Simulation summary

Q: What does HSE give for Cs2ZnPdF6 [I4/mmm]?
A: The calculated band gap is 3.46 eV.

Q: What does r²SCAN give for Re₂RuRh₂ [R3m, No. 160]?
A: The calculated band gap is 0.00 eV.

Q: What does HSE give for BaGe₂S₅ [Cm, No. 8]?
A: The calculated band gap is 2.62 eV.

Q: What does r²SCAN+U give for K₂NiPdF₆ [I4/m, No. 87]?
A: The calculated band gap is 2.09 eV.

Q: What does DD-RSH-CAM give for beta-MgCl₂ [P3̄m1, No. 164]?
A: The calculated band gap is 8.87 eV.
In experiments on MgCl2 (R-3m), the band gap is 9.2 eV.

Task: estimate the HSE result for Ra₂SI₂ [P3̄m1, No. 164].
Answer: calculated band gap 3.90 eV

Task: estimate the HSE result for SrIF [P4/nmm].
Answer: calculated band gap 5.49 eV

Task: estimate the r²SCANh result for MgBe2P2 [P-3m1].
Answer: calculated band gap 1.52 eV

Task: estimate the DD-r²SCANH with spin-orbit coupling result for chalcopyrite MgSiAs2 [I-42d].
Answer: calculated band gap 1.95 eV
Experimentally, it has a band gap of 1.83 eV.

Q: What does GGA-PBEsol give for LaRhIn₂ [Cmcm, No. 63]?
A: The calculated band gap is 0.00 eV.

Q: What does HSE give for B-Ta2O5 [C2/c]?
A: The calculated band gap is 4.70 eV.
Measurements on Ta2O5 (phase not stated) find a band gap of 3.9 eV.

Task: estimate the DD-RSH-CAM with spin-orbit coupling result for Rb₂AgAlC₆ [Pmm2, No. 25].
Answer: calculated band gap 5.36 eV

Task: estimate the GGA-PBE result for MgNiMnF₆ [Cm, No. 8].
Answer: calculated band gap 0.80 eV

Q: What does r²SCAN+U give for MnFeO₃ [C2/m, No. 12]?
A: The calculated band gap is 1.28 eV.

Task: estimate the an optimally tuned hybrid with spin-orbit coupling result for Ag5SbS4 [Cmc21].
Answer: calculated band gap 1.60 eV
Experiment gives it a band gap of 1.62 eV (stephanite, powder, diffuse reflectance spectroscopy).

Q: What does HSE give for CuFeSeI [P3m1, No. 156]?
A: The calculated band gap is 2.22 eV.